Calculated properties

- Bi3RuTi2O9 (C2/m): DFT-PBEsol formation energy per atom -1.7 eV/atom
- Ca$_{6}$AlSnO$_{2}$ (Fm$\bar{3}$m), +1.5% biaxial strain in the (001) plane: DFT-PBEsol DOS within ~0.2 eV of E$_{F}$ 0.558 states/eV per atom, energy relative to the unstrained structure 2.034 meV per atom, average in-plane stress (tensile positive) 1.049 GPa
- BaMg$_{2}$Cu$_{3}$ (P4/mmm): MVS DOS within ~0.2 eV of E$_{F}$ 0.495 states/eV per atom
- Sr2FeMoO6 (strontium ferromolybdate) (P4/mmm), 67% unlike-species pairs, P4/mmm ordering: hybrid DFT (HSE06) (remark: doubtful) net magnetic moment μ 0.4 μB/atom [experimental value: Sr2FeMoO6 (tetragonal double perovskite, I4/m): saturation moment per atom = 0.36 μB (reduced by Fe/Mo antisite defects)]
- CaCu$_{3}$InS$_{4}$ (Ama2): AM05 directional harmonic mean hole mass ⟨1/m$_{h}$*⟩⁻¹ 0.710 m₀
- AgAlTe2 (I-42d), +3% biaxial strain in the (100) plane: DFT (r2SCAN) cell volume per atom 31 Å3/atom [experimental value: unstrained AgAlTe2 (I-42d): volume = 29.31 Å³/atom (diffraction)]
- ZnN6 (C2): DFT (LDA) directional harmonic mean hole mass ⟨1/m$_{h}$*⟩⁻¹ 1.708 m₀
- NiCuAl$_{2}$ (Cmme): PET-OMat-S (machine-learned potential) shear modulus (VRH average) 34.43 GPa, Hill-averaged Young's modulus 95.10 GPa, VRH Poisson's ratio 0.381, polycrystalline longitudinal sound velocity 5.588 km s⁻¹, aggregate shear-wave velocity V$_{S}$ 2.450 km s⁻¹, Debye temperature from elastic constants 352.5 K
- MgZnO$_{2}$ (Cm), -0.8% biaxial strain in the (001) plane: HSE06@PBE calculated direct gap E$_{g}$,dir 3.661 eV [experimental value: MgZnO2 (alloy, P63mc): band gap = 4.5 eV (film)]
- TaP (I4$_{1}$md), -1.5% biaxial strain in the (100) plane: MACE-MPA-0 (machine-learned potential) cell volume per atom 15 Å3/atom
- Ca2BiI (P4/mmm): WC DOS within ~0.2 eV of E$_{F}$ 0.088 states/eV per atom, shear modulus (VRH average) 18.11 GPa, Hill-averaged Young's modulus 46.16 GPa, elastic constant C$_{11}$ 50.87 GPa, elastic constant C$_{12}$ 34.15 GPa, elastic constant C$_{13}$ 8.65 GPa
- SrBi$_{2}$S$_{4}$ (Cmcm): SG4 (remark: doubtful) directional harmonic mean hole mass ⟨1/m$_{h}$*⟩⁻¹ 0.337 m₀
- SnZrSe2Te2 (C2/m): rVV10 formation energy per atom -0.6 eV/atom
- Fe$_{5}$Zn$_{2}$Si (Cmmm): DFT (r2SCAN) (remark: not the ground state) net magnetic moment μ 1.2 μB/atom
- TiCo$_{4}$Pt (F$\bar{4}$3m): OFR2 (remark: doubtful) net magnetic moment μ 0.9 μB/atom
- Cd2Nb2O7 (C2/m): RS-DDH calculated energy band gap 5.5 eV
- CaBiSe$_{2}$Br (C2/m), -0.75% biaxial strain in the (001) plane: DFT-PBEsol calculated direct gap E$_{g}$,dir 1.884 eV
- Cs$_{6}$OSe$_{2}$ (P$\bar{3}$m1), at 0.5 GPa: DFT (LDA) (remark: doubtful) directional harmonic mean hole mass ⟨1/m$_{h}$*⟩⁻¹ 1.000 m₀
- In$_{4}$Ga$_{2}$N$_{5}$As (P3m1): r2SCAN+rVV10 cell parameter a 3.343 Å, cell parameter along the c axis 19.72 Å, ρ 6.471 g cm⁻³, average nearest-neighbor distance ⟨d$_{NN}$⟩ 2.093 Å
- MnFe$_{5}$Ga$_{4}$ (P4/mmm): PBEsol+DMFT maximum dynamically screened moment of a d shell in the paramagnetic state 2.152 μ_B, largest instantaneous d-shell magnetic moment 2.725 μ_B
- Mn$_{2}$CoNi$_{4}$ (Imm2): PBEsol+DMFT maximum dynamically screened moment of a d shell in the paramagnetic state 2.740 μ_B, largest instantaneous d-shell magnetic moment 3.133 μ_B
- LaYO$_{3}$ (Imma), +1% biaxial strain in the (100) plane: hybrid DFT (HSE06) longest La–neighbour distance in the first coordination sphere 2.465 Å, strain perpendicular to the (100) plane -0.798 %
- C$_{20}$H$_{12}$As$_{4}$S$_{4}$ (C2/c): PBEsol+D3(BJ) (remark: doubtful) electron effective mass m* 2.31 m₀
- BeHgZn2Se4 (R3m), +2% uniaxial strain along [0001]: DFT (r2SCAN) cell parameter a 3.965 Å, cell parameter along the c axis 40.66 Å, ρ 5.905 g cm⁻³, average nearest-neighbor distance ⟨d$_{NN}$⟩ 2.412 Å, shortest Be–neighbor distance in the first coordination shell 2.236 Å, longest Be–neighbour distance in the first coordination sphere 2.385 Å